Computed values

Formula; Symmetry; System; Theory; Remark; Mean atomic volume [Å3/atom]; experimental value
marcasite-type ruthenium diphosphide; No. 58; -; DFT-PBEsol; -; 14.3; volume = 14.42 Å³/atom (diffraction)
Ga2B2N3Sb; No. 25; -; PBE+D3(BJ); -; 12.2; -
MoRu; P-6m2; at 7.5 GPa; DFT-PBEsol; -; 14.0; -
MnCoFe2; No. 160; -0.5% biaxial strain in the (0001) plane; DFT-PBE; doubtful; 10.8; -